## TiPtO4 in I4_1md, No. 109, (110) surface, 13.8 Å film
BEEF-vdW results
ionization potential: 7.22 eV

## NbB2 in P-3m1, No. 164, O on the B site, 1 in 36
r2SCAN results
remark: doubtful: a label or description may not fit the structure that was computed
mean distance between the dopant and its 3 nearest neighbours: 1.984 Å

## SnGe9Si2 in Cm, No. 8, As on the Ge site (site 4 of 9), 1 in 27
HSE06 results
calculated max. energy gap near EF: 0.501 eV
calculated energy separation between the highest filled and lowest empty states: 0.000 eV

## vacancy-ordered double perovskite Rb2SnCl6 in Fm-3m, No. 225, Ba on the Rb site, 1 in 8
PBEsol results
calculated max. energy gap near EF: 2.168 eV
calculated energy separation between the highest filled and lowest empty states: 0.000 eV
expt.: undoped Rb2SnCl6 (Fm-3m): optical gap 4.42 eV (powder, diffuse reflectance)

## La5NiTe2 in Pbam, (010) surface, 18.8 Å film
r2SCAN results
electronic DOS in a window of about ±0.2 eV centered on the Fermi energy: 1.143 states/eV per atom

## La3Ga2Ge4 in C2/m, (110) surface, 12.0 Å film
HISS results
remark: doubtful: it includes the strain energy of another functional's geometry
surface formation energy: 0.75 J/m²

## GeAsSe in C2/m, No. 12, sheet, 3 layers
r2SCAN+D3(BJ)-ATM results
cleavage energy Ecl: 0.32 J/m²

## GaBNP in C2/m, sheet, 2 layers
rVV10 results
E_vac − E_CBM: 4.02 eV

## Zr2Al2Si2C5 in R-3m, No. 166, Ga on the Al site, 25% Ga
r2SCAN+SOC results
electronic DOS in a window of about ±0.4 eV centered on the Fermi energy: 0.127 states/eV per atom

## Cu2HgI4 in P-42m, No. 111
GFN1-xTB (tight binding) results
calculated energy separation between the highest filled and lowest empty states: 2.636 eV

## K2InGaS4 in Pc, No. 7
HSEsol results
calculated band-gap energy: 3.32 eV

## Ag2SiS3 in Cmc2_1, No. 36, (100) surface, 5.7 Å film
r2SCAN results
E_vac − E_CBM: 3.33 eV

## CsGdCdSe3 in Cmcm, No. 63
MS0 results
maximum local spin moment: 6.841 μ_B

## TiTa2NbMo4 in R-3m, No. 166, neutral Ti-on-Ta antisite defect, 32-atom cell
r2SCAN results
electronic DOS in a window of about ±0.4 eV centered on the Fermi energy: 1.020 states/eV per atom

## La2RuZn3 in R-3m, No. 166, neutral La monovacancy, 24-atom cell
PBEsol results
electronic DOS in a window of about ±0.4 eV centered on the Fermi energy: 0.640 states/eV per atom

## La2Pd2SiAs in P-6m2, (11-20) surface, 4.3 Å film
r2SCAN results
mean nearest-neighbor separation: 2.609 Å
film thickness t from the outermost nuclear positions: 2.442 Å
minimum interatomic distance: 2.347 Å

## TlMnCl3 in Pnma, No. 62, (001) surface, 7.2 Å film
HSE06 results
maximum local spin moment: 4.587 μ_B

## LaPbSbO6 in P312, No. 149, (11-20) surface, 8.2 Å film
HISS results
calculated band-gap energy: 3.75 eV

## LaPdGeN in P4/nmm
HSE06 results
electronic DOS in a window of about ±0.4 eV centered on the Fermi energy: 0.297 states/eV per atom

## VNi5 in C2/m, (110) surface, 6.3 Å film
HSE06 results
calculated band-gap energy: 0.00 eV

## FeRh2Co in I-4m2, neutral Rh vacancy (site 2 of 2), 32-atom cell, from the pure elements
HSE06 results
remark: doubtful: it includes the strain energy of another functional's geometry
formation enthalpy: 1.72 eV

## Rb2ReFCl5 in I4mm, No. 107, neutral Re monovacancy, 36-atom cell
r2SCAN results
total magnetic moment per cell: 5 μ_B
maximum local spin moment: 1.137 μ_B

## Rh3In in Pmmn, (001) surface, 9.5 Å film
HSE06 results
electronic DOS in a window of about ±0.2 eV centered on the Fermi energy: 0.637 states/eV per atom

## Sc2Ag2HfZrS8 in C2/m, No. 12
MGGAC results
hole eff. mass (directional harmonic avg.): 0.465 m_0